Lu4NiCd (F-43m): calculated and measured properties

Lattice constant a
- experiment: 13.219 Å (Guinier powder X-ray diffraction)
- calculated, DFT (PBEsol): 12.96 Å
- calculated, DFT (PBE): 13.2 Å